{"compound": "SrCo3(P2O7)2", "space_group": "P21/c", "method": "r²SCAN+U", "average volume per atom [A^3/atom]": 11.6, "observed": "volume = 11.52 Å³/atom (293 K, diffraction)"}
{"compound": "Zn4BeO5", "space_group": "R-3m", "method": "r2SCAN meta-GGA", "average volume per atom [A^3/atom]": 10.1}
{"compound": "intermetallic Ag2ZnIn", "space_group": "Cmcm", "method": "r²SCAN+rVV10", "average volume per atom [A^3/atom]": 17.4}
{"compound": "niobium molybdenum carbide (Nb3Mo2C)", "space_group": "P21/m", "method": "r2SCAN meta-GGA", "average volume per atom [A^3/atom]": 15.1}
{"compound": "bismuth copper oxide (BiCu4O4)", "space_group": "I4/mmm", "method": "r²SCAN+rVV10", "average volume per atom [A^3/atom]": 11.9}
{"compound": "Li2B3O2N2F", "space_group": "Cmc21", "method": "r2SCAN meta-GGA", "average volume per atom [A^3/atom]": 6.7}
{"compound": "CsFeMoO5", "space_group": "Pnna", "method": "r2SCAN meta-GGA", "average volume per atom [A^3/atom]": 21.8}
{"compound": "CaSiAs2S6", "space_group": "Cm", "method": "r2SCAN meta-GGA", "average volume per atom [A^3/atom]": 27.2}